Cu2GaTi [Fm-3m, #225] by DFT (PBEsol) (remark: without LO-TO splitting) -> highest optical phonon frequency at Γ 249 cm⁻¹
AgAu2Sn [P-6m2, #187] by DFT (PBEsol) (remark: without LO-TO splitting) -> highest optical phonon frequency at Γ 167 cm⁻¹
Al2BP3 [Imm2, #44] by DFT (PBEsol) (remark: without LO-TO splitting) -> highest optical phonon frequency at Γ 679 cm⁻¹
ε-CoSi by PET-OMAD-S (machine-learned potential) (remark: without LO-TO splitting) -> highest optical phonon frequency at Γ 434 cm⁻¹ [experiment: highest zone-centre phonon = 423.4 cm⁻¹ (B20 cubic, single crystal, 40 K, inelastic neutron scattering)]
NRuW [P4/nmm, #129] by PET-MAD-S 1.6 (machine-learned potential) (remark: without LO-TO splitting) -> highest optical phonon frequency at Γ 684 cm⁻¹
In3P2N [I-4m2] by DFT (PBEsol) (remark: without LO-TO splitting) -> highest optical phonon frequency at Γ 416 cm⁻¹
K3AuO [Pm-3m] by DFT (PBEsol) (remark: without LO-TO splitting) -> highest optical phonon frequency at Γ 241 cm⁻¹
rock-salt NY by PET-OMAD-S (machine-learned potential) (remark: without LO-TO splitting) -> highest optical phonon frequency at Γ 235 cm⁻¹
A15 V3Sn [Pm-3n] by DFT (PBE) (remark: without LO-TO splitting) -> highest optical phonon frequency at Γ 251 cm⁻¹
ordered Si0.5Ge0.25Sn0.25 [Pmm2, #25], biaxial ε_∥ = +0.75%, (001) plane by rev-vdW-DF2 (remark: without LO-TO splitting) -> highest optical phonon frequency at Γ 423 cm⁻¹
Heusler GeLiPd2 [Fm-3m, #225] by DFT (PBEsol) (remark: without LO-TO splitting) -> highest optical phonon frequency at Γ 405 cm⁻¹
CCaN2 [R-3m, #166] by DFT-LDA (remark: without LO-TO splitting) -> highest optical phonon frequency at Γ 2115 cm⁻¹ [experiment: highest zone-centre phonon = 2031 cm⁻¹ (powder, IR absorption)]
Lu [P6_3/mmc, #194], biaxial ε_∥ = +1%, (0001) plane by DFT (PBEsol) (remark: without LO-TO splitting) -> highest optical phonon frequency at Γ 128 cm⁻¹
Hf2Pd [I4/mmm, #139], (001) plane strained biaxially by +1%, remaining dimensions unchanged by r2SCAN meta-GGA (remark: without LO-TO splitting) -> highest optical phonon frequency at Γ 169 cm⁻¹
rhombohedral GeTe, biaxial ε_∥ = +3%, (11-20) plane by DFT-LDA (remark: without LO-TO splitting) -> highest optical phonon frequency at Γ 134 cm⁻¹ [experiment: unstrained GeTe (rhombohedral ferroelectric, R3m): highest zone-centre phonon = 127 cm⁻¹ (Raman scattering)]
HfZrCN [P4/mmm] by DFT (PBEsol) (remark: without LO-TO splitting) -> highest optical phonon frequency at Γ 549 cm⁻¹
diamond-cubic Ge, pressure: 6 GPa by PET-OMAD-S (machine-learned potential) (remark: without LO-TO splitting) -> highest optical phonon frequency at Γ 311 cm⁻¹ [experiment: Ge (diamond, Fd-3m) at ambient pressure: highest zone-centre phonon = 300.6 cm⁻¹ (Raman)]
AlAsInSb [P3m1, #156] by PET-OMAD-S (machine-learned potential) (remark: without LO-TO splitting) -> highest optical phonon frequency at Γ 332 cm⁻¹
MgSb2 [I4/mcm, #140] by MACE-MPA-0 (machine-learned potential) (remark: without LO-TO splitting) -> highest optical phonon frequency at Γ 231 cm⁻¹
marcasite-type OsP2 [Pnnm, #58] by DFT (PBEsol) (remark: without LO-TO splitting) -> highest optical phonon frequency at Γ 539 cm⁻¹
BInSc3 [Pm-3m, #221], at the lattice parameters of Sc3InN by DFT (PBE) (remark: without LO-TO splitting) -> highest optical phonon frequency at Γ 512 cm⁻¹
CMoTi [I4_1md, #109] by PET-OMat-S (machine-learned potential) (remark: without LO-TO splitting) -> highest optical phonon frequency at Γ 671 cm⁻¹
Ga3P2N [I-4m2] by DFT (PBEsol) (remark: without LO-TO splitting) -> highest optical phonon frequency at Γ 475 cm⁻¹
Be2C [Fm-3m], at 10 GPa by DFT (PBEsol) (remark: without LO-TO splitting) -> highest optical phonon frequency at Γ 750 cm⁻¹
AlBP2 [P-4m2, #115], biaxial ε_∥ = -0.75%, (110) plane by DFT (PBEsol) (remark: without LO-TO splitting) -> highest optical phonon frequency at Γ 672 cm⁻¹
B3N2P [I-4m2, #119] by PET-MAD-S 1.6 (machine-learned potential) (remark: without LO-TO splitting) -> highest optical phonon frequency at Γ 1051 cm⁻¹
CaCd2As2 [P-3m1] by DFT (PBEsol) (remark: without LO-TO splitting) -> highest optical phonon frequency at Γ 186 cm⁻¹
TiWRuAl [F-43m] by r2SCAN meta-GGA (remark: without LO-TO splitting) -> highest optical phonon frequency at Γ 334 cm⁻¹
zinc-blende SeZn, biaxial ε_∥ = +2%, (111) plane by Stillinger-Weber (force field) (remark: without LO-TO splitting) -> highest optical phonon frequency at Γ 331 cm⁻¹ [experiment: unstrained SeZn (zinc blende, F-43m): highest zone-centre phonon = 205 cm⁻¹ (powder, 300 K, Raman scattering)]
AlCuTi2 [I4/mmm, #139] by MACE-MPA-0 (machine-learned potential) (remark: without LO-TO splitting) -> highest optical phonon frequency at Γ 322 cm⁻¹
gamma′-Co3Ta by DFT (PBEsol) (remark: without LO-TO splitting) -> highest optical phonon frequency at Γ 265 cm⁻¹
GaIn2N3 [P-3m1, #164] by DFT (PBEsol) (remark: without LO-TO splitting) -> highest optical phonon frequency at Γ 558 cm⁻¹